crystal	symmetry	functional	remark	formation enthalpy [eV per atom]	observed
LiNbIrGa	F-43m	DFT-PBEsol	-	-0.59	-
tetragonal ordered Li0.5Na0.5Al0.5Ga0.5S2	I-4	revTPSS	-	-1.13	-
orthorhombic perovskite SrPbO3	-	SevenNet-0 (machine-learned potential)	-	-1.77	formation enthalpy -949.4 kJ/mol (powder, 298.15 K, isoperibol solution calorimetry in 6M HCl)
tetragonal Au4Zn3	I4/mmm	DFT-r2SCAN	-	-0.17	-
trigonal HgMg5S3Se3	P3m1	DFT (LDA)	-	-1.17	-
orthorhombic Na2HgBr4	Cmmm	SCAN	-	-1.33	-
Cs2Ga2As2O	C2/m	DFT-r2SCAN	-	-0.99	-
BeCd3Se4	P-43m	MACE-MPA-0+D3(BJ) (machine-learned potential)	-	-0.59	-
Mg4SnTe5	I4/mmm	MACE-MPA-0 (machine-learned potential)	-	-0.71	-
trigonal W3TiN4	P3m1	DFT-HSE06	doubtful: it includes the strain energy of another functional's geometry	-0.33	-
hexagonal Ni3InSn2	P6/mmm	rSCAN	doubtful: it includes the strain energy of another functional's geometry	-0.24	-
monoclinic LaGaSi	C2/m	DFT-r2SCAN	-	-0.63	-
monoclinic LaAuS2	C2/m	r2SCAN+D4	doubtful: it includes the strain energy of another functional's geometry	-1.58	-
trigonal ZnWF6	P312	DFT (LDA)	doubtful: a missing or small moment may come from starting with too little spin, or none	-2.43	-
tetragonal ordered Sr0.5Ca0.5MoO4	I-4	WC	doubtful: it includes the strain energy of another functional's geometry	-2.60	-
orthorhombic Ca2BiSb2	Immm	MACE-MPA-0 (machine-learned potential)	-	-0.70	-